With LAK, we obtain for Cd<sub>2</sub>Hg<sub>6</sub>S<sub>7</sub>Se [#8] a computed band gap E<sub>g</sub> of 0.3 eV.
Calculations on an atomically thin sheet of GeBiSbS<sub>4</sub> with LDA (remark: doubtful) yield an electron affinity χ of 6.4 eV.
With LDA, we obtain for an atomically thin sheet of GaTe an electron affinity χ of 3.8 eV.
With HSE06@PBE, we obtain for Ba2ZrHfO6 [P4/mmm] (started as Pmmm) a computed band gap E<sub>g</sub> of 5.1 eV.
Calculations on FePtPdNi [#47] with WC yield a density of states within about 0.2 eV of the Fermi energy of 0.861 states/eV per atom, a Fermi-surface average of v<sub>F</sub> of 3.178 10⁵ m/s, a spin polarization P close to the Fermi level of -53.15 % and a largest atomic spin magnetic moment of 3.145 μB.
With PBEsol, we obtain for YTaO<sub>4</sub> [#15] a ρ of 4.250 g/cm^3, a mean distance to the closest neighbouring atom of 1.915 Å, an a-axis length of 13.21 Å, a cell parameter along the b axis of 8.077 Å, a c of 11.58 Å and a cell angle beta (conventional cell) of 122.4 deg. In the lab, YTaO4 (phase not stated) shows a density of 7.5 g/cm³ (Nb-activated phosphor).
Calculations on Cd2SSe [R3m] with SevenNet-0+D3(BJ) (machine-learned potential) (remark: without LO-TO splitting) yield an ω<sub>max</sub>(Γ) of 258 1/cm.
With HSE06, we obtain for Sc<sub>2</sub>O<sub>2</sub>Te [#139] (+2% [001] uniaxial strain) a computed direct gap E<sub>g</sub>,dir of 2.407 eV.
Calculations on TaWAs<sub>2</sub>Cl<sub>2</sub> [#187] (pressure: 8 GPa) with optB88-vdW yield a density of states within about 0.2 eV of the Fermi energy of 0.477 states/eV per atom.
With PBE, we obtain for Cs2AgGaF6 [Fm-3m] a Hill-averaged Poisson ratio of 0.389, a polycrystalline longitudinal sound velocity of 3.257 km s⁻¹, an aggregate shear-wave velocity V<sub>S</sub> of 1.390 km s⁻¹ and an elastic Debye temperature θ<sub>D</sub> of 178.0 K.
Calculations on AuVO<sub>2</sub> [#40] with r2SCAN yield a magnetic moment of 0.0 μB/atom.
Calculations on Ge4SnC3 [P3m1] (+1.5% biaxial strain in the (0001) plane) with PBE yield a cell volume per atom of 17 Å³ per atom.
With GW (G₀W₀@PBE), we obtain for SnSSe [#186] ((0001) biaxial strain, ε = +0.75%) a computed band gap E<sub>g</sub> of 1.2 eV. In experiments on SnSSe (alloy, P-3m1), the band gap is 1.59 eV (nanostructure, diffuse reflectance).
Calculations on Zn<sub>3</sub>InAlO<sub>6</sub> [#160] (-1% [0001] uniaxial strain) with PET-MAD-S 1.6 (machine-learned potential) yield a lowest zone-centre optic mode frequency (negative when imaginary) of 54.69 1/cm.
Calculations on MgCdZnO<sub>3</sub> [#8] with MACE-MPA-0+D3(BJ) (machine-learned potential) (remark: without LO-TO splitting) yield an ω<sub>max</sub>(Γ) of 522 1/cm.
Calculations on TaWMo<sub>2</sub>P<sub>4</sub> [#187] with PBEsol yield an enthalpy of formation of -0.1 eV per atom.